First-principles data

With GGA-PBEsol, we obtain for MgCd4Zn3O8 in Pm (+2.4% uniaxial strain along [001]) a mean atomic volume of 14.0 Å^3/atom.
With MACE-MPA-0 (machine-learned potential), we obtain for Ni3Cu3Sn2 in Pmm2 a min. optical phonon freq. at Γ (imag. as negative) of 92.35 cm⁻¹.
Calculations on BeZnSeTe in #25 (under biaxial strain of +1.2% in the (100) plane) with PBE+D3(BJ) yield a lattice parameter a of 3.922 Å, a cell parameter along the b axis of 4.006 Å, a c of 5.788 Å, a density of 5.131 g/cc, an average distance from each atom to its closest neighbor of 2.467 Å and a shortest Se–neighbor distance in the first coordination shell of 2.425 Å.
Calculations on GeSn₂N₄ in #122 with HSE06@PBE yield a theoretical E_g^dir of 1.421 eV.
Calculations on LiSbS₂ in #166 with PBE+D3 yield a theoretical E_g^dir of 0.965 eV.
With SevenNet-0 (machine-learned potential), we obtain for GeS (germanium(II) sulfide) in #225 (at the lattice parameters of GeSe) a polycrystalline shear modulus in the Voigt-Reuss-Hill approximation of 38.70 GPa, a Hill-averaged Young's modulus of 83.83 GPa, a c11 of 122.8 GPa, a c12 of -11.15 GPa, a c44 of 26.34 GPa and a Poisson's ratio ν_H in the Hill approximation of 0.083.
With DFT-LDA, we obtain for Ge₃C₂S₂ in #143 a DOS within ~0.4 eV of E_F of 0.176 states/eV per atom.
With GGA-PBE, we obtain for NaAgO in F-43m a mean atomic volume of 15.4 Å^3/atom. In the lab, NaAgO (I-4m2) shows a volume of 17.37 Å³/atom (diffraction).
With PBE+D3(BJ), we obtain for corderoite (Hg₃S₂Cl₂) in #199 (pressure: 4 GPa) a theoretical E_g^dir of 2.016 eV. In the lab, Hg3S2Cl2 (I213) at ambient pressure shows an optical gap of 3.2 eV.
With DFT-LDA, we obtain for FeNbO₄ (ferric niobate) in #65 (ferromagnetic) a formation energy per atom of -2.38 eV atom⁻¹.
With r²SCAN, we obtain for L12 Fe₃Pt a DOS within ~0.2 eV of E_F of 0.960 states/eV per atom, a mean carrier speed at the Fermi energy of 3.065 10⁵ m/s, a spin polarisation near the Fermi level of -79.42 %, a c11 of 141.5 GPa, a c12 of 211.9 GPa and a c44 of -55.79 GPa.
Calculations on ordered W₀.₃₇₅Mo₀.₆₂₅ in #35 (under uniaxial strain of +3.6% in the [100] direction, other dimensions fixed) with WC yield a DOS within ~0.2 eV of E_F of 0.634 states/eV per atom.
Calculations on La₂MnAlO₆ in #123 (pressure: 12 GPa) with HSE (remark: doubtful) yield a maximum atom-resolved spin moment of 3.295 μB.
With LAK, we obtain for CaIn₂Se₄ in #121 a theoretical E_gap of 1.67 eV.
With vdW-DF-C09, we obtain for NbWN₂Cl₂ in #8 (under biaxial strain of -2.4% in the (100) plane) a DOS within ~0.2 eV of E_F of 0.326 states/eV per atom, an energy difference ΔE with respect to the unstrained lattice of 22.46 meV/atom and a mean in-plane stress (negative in compression) of -10.69 GPa.
With GGA-PBE, we obtain for Li2MnV3O8 in R-3m (at 2 GPa) a mean atomic volume of 10.0 Å^3/atom.
Calculations on Au4Li in R-3m (-0.5% biaxial strain in the (0001) plane) with GGA-PBE yield a DOS within ~0.2 eV of E_F of 0.279 states/eV per atom, an energy difference ΔE with respect to the unstrained lattice of 0.521 meV/atom and a mean in-plane stress (negative in compression) of -0.642 GPa.
With SevenNet-l3i5 (machine-learned potential), we obtain for Ru2IrCuAl4 in Pmmm (+2.25% biaxial strain in the (100) plane) an energy difference ΔE with respect to the unstrained lattice of 10.68 meV/atom and a mean in-plane stress (negative in compression) of 5.541 GPa.
With r²SCAN, we obtain for CrO (chromous oxide) in #131 (under biaxial strain of -1.6% in the (001) plane) (remark: doubtful) a hole effective mass (harmonic mean over directions) of 3.420 m0.
Calculations on cubic cesium cadmium trichloride with SevenNet-0 (machine-learned potential) yield a compression modulus of 31 GPa.
With HSE06@PBE, we obtain for In₂Ga₂SSe₃ in #156 (pressure: 1 GPa) a theoretical E_g^dir of 1.290 eV.
With MACE-MPA-0 (machine-learned potential), we obtain for ordered CoGe₀.₂₅Si₀.₇₅ in #146 (uniaxial strain ε = +1% along [11̄00]) an energy difference ΔE with respect to the unstrained lattice of 1.033 meV/atom and a uniaxial stress (tension positive) of 2.957 GPa.
Calculations on Co4GeSn in P-6m2 with MACE-MPA-0 (machine-learned potential) yield a polycrystalline shear modulus in the Voigt-Reuss-Hill approximation of 40.17 GPa, a Hill-averaged Young's modulus of 112.3 GPa, a c11 of 273.6 GPa, a c12 of 196.3 GPa, a c13 of 97.96 GPa and a c33 of 315.3 GPa.
Calculations on MgCdGaAl₃O₈ in #160 with GGA-PBEsol yield a mean atomic volume of 10.3 Å^3/atom.